DFT results

double perovskite PtZnLa$_2$O$_6$ by r²SCAN => cell volume per atom 13 A^3/atom
orthorhombic SnBa (space group Cmcm, No. 63) by r²SCAN => cell volume per atom 40 A^3/atom [expt.: volume 38.53 Å³/atom (diffraction)]
Sr2NdRuO6 (space group Pc) by r²SCAN => cell volume per atom 14 A^3/atom
orthorhombic FeSrSbO$_5$ (space group Pbam, No. 55) by r2SCAN+U => cell volume per atom 13 A^3/atom
KZn2(HPO4)(PO4) (space group #2) by r²SCAN => cell volume per atom 14 A^3/atom
wulfenite (PbMoO4) (space group I41/a) by r²SCAN => cell volume per atom 15 A^3/atom [expt.: volume 14.88 Å³/atom (diffraction)]
tetragonal Y$_2$CaO$_2$ (space group I4/mmm, No. 139) by r²SCAN => cell volume per atom 26 A^3/atom
tetragonal HZO (HfZrO$_4$) (space group I4$_1$md, No. 109), nonmagnetic calculation by r²SCAN => cell volume per atom 13 A^3/atom
cubic strontium stannate by r²SCAN => cell volume per atom 13 A^3/atom [expt.: SrSnO3 (Pnma): volume 13.13 Å³/atom (diffraction)]
tetragonal V$_6$SnO$_{12}$ (space group I4/m, No. 87) by r2SCAN+U => cell volume per atom 11 A^3/atom
hexagonal LiIO$_4$·3H$_2$O (space group P6$_3$mc, No. 186) by r2SCAN+rVV10 => cell volume per atom 10 A^3/atom
Ruddlesden-Popper ZrBa$_2$O$_4$ (space group I4/mmm, No. 139) by HSE => cell volume per atom 17 A^3/atom [expt.: volume 17.16 Å³/atom (diffraction)]
monoclinic PbS$_3$ (space group P2$_1$/m, No. 11) by r2SCAN+rVV10 => cell volume per atom 25 A^3/atom
AgCuS (space group Pnma) by HSE06+D3 => cell volume per atom 17 A^3/atom [expt.: AgCuS (Pmc21): volume 17.58 Å³/atom (13 K, diffraction)]
monoclinic nickel diarsenide (NiAs$_2$) (space group C2/c, No. 15) by HSE => cell volume per atom 18 A^3/atom [expt.: NiAs2 (Pnnm): volume 16.29 Å³/atom (diffraction)]
Ba2CuO2Se (space group P4/mmm) by r²SCAN => cell volume per atom 20 A^3/atom
C15 Co$_2$Hf by r²SCAN => cell volume per atom 14 A^3/atom [expt.: volume 13.68 Å³/atom (diffraction)]
tetragonal Al$_3$Ti$_4$ (space group I4/mmm, No. 139) by r2SCAN+rVV10 => cell volume per atom 16 A^3/atom
LiZnPO4·H2O (space group Pna21) by r2SCAN+rVV10 => cell volume per atom 10 A^3/atom [expt.: LiZnPH2O5 (Pca21): volume 10.40 Å³/atom (293 K, diffraction)]
orthorhombic SnNiSb (space group Pmn2$_1$, No. 31) by r²SCAN => cell volume per atom 21 A^3/atom
orthorhombic calcium silicon nitride (CaSiN$_2$) (space group Cmce, No. 64) by r²SCAN => cell volume per atom 13 A^3/atom [expt.: CaSiN2 (Pbca): volume 12.11 Å³/atom (150 K, diffraction)]
alpha-manganese molybdate (space group C2/m, No. 12) by r2SCAN+U => cell volume per atom 14 A^3/atom [expt.: volume 14.23 Å³/atom (diffraction)]
monoclinic ZnMg$_4$O$_5$ (space group C2/m, No. 12) by HSE => cell volume per atom 9 A^3/atom
YBi(BO3)2 (space group R-3) by r²SCAN => cell volume per atom 12 A^3/atom